{"formula": "BaPbSn2O6", "sg": "P4/mmm", "xc": "B3LYP", "theoretical band gap [eV]": 3.2}
{"formula": "WMoS4", "sg": "C2/m", "xc": "HSEsol", "theoretical band gap [eV]": 1.3, "measured": "WMoS4 (alloy, P63/mmc): band gap = 1.4 eV (photoluminescence at ambient conditions)"}